Simulation summary

With LDA, we obtain for rhombohedral NiSnSb₂ (R3m) a volume per atom of 27.3 Å³ per atom.

Measurements on unstrained BiTe (Fm-3m) find a volume of 33.85 Å³/atom (diffraction). Calculations on cubic bismuth monotelluride (BiTe) (Fm3̄m) (+0.5% biaxial strain parallel to (110)) with LDA yield a volume per atom of 32.7 Å³ per atom.

Calculations on LaPbAlNbO6 (I-4m2) with r2SCAN+rVV10 yield a volume per atom of 12.0 Å³ per atom.

Calculations on Li2InPb (Fm-3m) with r2SCAN yield a volume per atom of 20.6 Å³ per atom.

Calculations on tetragonal Sr₂HfTiO₆ (P4/mmm) with PBEsol yield a volume per atom of 12.8 Å³ per atom.

With MACE-MPA-0 (machine-learned potential), we obtain for cubic Ba₄HfZr₃O₁₂ (Im3̄m) a volume per atom of 15.3 Å³ per atom.

With MACE-MPA-0 (machine-learned potential), we obtain for tetragonal Pt₆ZnAl (P4/mmm) a volume per atom of 15.1 Å³ per atom.

With PET-OMat-S+D3(BJ) (machine-learned potential), we obtain for zinc blende aluminum monophosphide (ε_[110] = +3.6%, uniaxial) a volume per atom of 20.6 Å³ per atom.

Calculations on monoclinic Ge₂Si₃ (C2/m) with PET-OMAD-S (machine-learned potential) yield a volume per atom of 21.0 Å³ per atom.

Calculations on InAs2AlN4 (P3m1) with PET-OMAD-S (machine-learned potential) yield a volume per atom of 13.5 Å³ per atom.

Calculations on Pt3NiGe2Si2 (Pm) with SevenNet-0 (machine-learned potential) yield a volume per atom of 15.4 Å³ per atom.

Experimentally, HAlO2 (Pmn21) has a volume of 7.05 Å³/atom (diffraction). Calculations on HAlO2 (Pmn21) with PET-MAD-S 1.6 (machine-learned potential) yield a volume per atom of 7.1 Å³ per atom.

As measured, unstrained VN (Fm-3m) has a volume of 8.82 Å³/atom (293 K, diffraction). With GFN1-xTB (tight binding), we obtain for hexagonal vanadium(III) nitride (VN) (P6₃/mmc) (-0.5% biaxial strain parallel to (0001)) a volume per atom of 8.0 Å³ per atom.

Experimentally, MgTe (P63mc) has a volume of 32.42 Å³/atom (diffraction). Calculations on wurtzite magnesium telluride with SevenNet-0+D3(BJ) (machine-learned potential) yield a volume per atom of 33.0 Å³ per atom.

Calculations on tetragonal LuNi₂Si₂ (I4/mmm) with r2SCAN yield a volume per atom of 14.3 Å³ per atom.

With SevenNet-l3i5 (machine-learned potential), we obtain for Na4MnN2S (P4/mmm) (at 1.5 GPa) a volume per atom of 15.0 Å³ per atom.

Calculations on rhombohedral LaTi₂BiO₆ (R32) (+1.6% biaxial strain parallel to (0001)) with r2SCAN yield a volume per atom of 12.4 Å³ per atom.

Calculations on monoclinic Ti₂W₃Cu (C2) (at 3 GPa) with LDA yield a volume per atom of 14.7 Å³ per atom.

When Au (Fm-3m) is measured, the volume is 16.96 Å³/atom (diffraction). Calculations on Au (Fm-3m) with PBEsol yield a volume per atom of 17.3 Å³ per atom.

Calculations on hexagonal Ag₃Zn₃Ga₂ (P6̄m2) with PBEsol yield a volume per atom of 15.6 Å³ per atom.

With PBE, we obtain for hexagonal Ho₃CdNiS₇ (P6₃) a volume per atom of 20.8 Å³ per atom.

Calculations on cubic Rb₃Bi (ε_[110] = -1.6%, uniaxial) with r2SCAN yield a volume per atom of 45.3 Å³ per atom.

Calculations on orthorhombic RhSBr (Pmmn) with rev-vdW-DF2 yield a volume per atom of 21.9 Å³ per atom.

When Mo (Im-3m) is measured, the volume is 15.59 Å³/atom (diffraction). Calculations on cubic molybdenum (Mo) (Im3̄m) with EAM (force field) yield a volume per atom of 15.6 Å³ per atom.